crystal; space group; case; method; remark; result; experiment
LaPd2As2; I4/mmm; +2% biaxial strain in the (001) plane; PBE; -; V/N 20.2 Å3/atom; -
TiAg; P4/nmm, #129; constrained to the TiCu lattice; PBEsol; without LO-TO splitting; highest Γ-point phonon frequency 361 1/cm; -
BVO4; I-4, #82; +1.6% axial strain in the [110] direction; PBE; -; hole conductivity effective mass (directional harmonic mean) 2.173 m₀; -
Fe3CoPt4; C2/m, #12; -0.5% axial strain in the [001] direction; PET-OMat-S (machine-learned potential); -; "E_strain 0.251 meV/atom; uniaxial normal stress (compression negative) -1.207 GPa"; -
lead zirconate; Amm2, #38; -; PBE; -; V/N 14.9 Å3/atom; volume 14.36 Å³/atom (diffraction)
AlSn; P-6m2, #187; -; LDA; -; density of electronic states g(E) within roughly 0.2 eV on either side of the Fermi level 0.390 states/eV per atom; -
GdRh5; P6/mmm, #191; -; WC; -; "density of electronic states g(E) within roughly 0.2 eV on either side of the Fermi level 1.237 states/eV per atom; spin polarization near the Fermi level 2.93 %"; -
GeSi3C3Sn; Pmm2, #25; -; LAK; -; density of electronic states g(E) within roughly 0.2 eV on either side of the Fermi level 0.140 states/eV per atom; -
MoRh; R-3m; -; PBE+SOC; -; "density of electronic states g(E) within roughly 0.2 eV on either side of the Fermi level 0.904 states/eV per atom; mean magnitude of the group velocity on the Fermi surface 5.887 10⁵ m/s"; -
cotunnite-type CaH2; Pnma; -; PBEsol; without LO-TO splitting; highest Γ-point phonon frequency 1141 1/cm; -
Ba3SnTa2O9; P-3m1, #164; -; HSE06@PBE; -; theoretical min. direct gap 2.670 eV; -
rock-salt ZnS; Fm-3m; -; PBE+D3(BJ); -; V/N 16.0 Å3/atom; ZnS (4-layer polytype, P63mc): volume 19.81 Å³/atom (diffraction)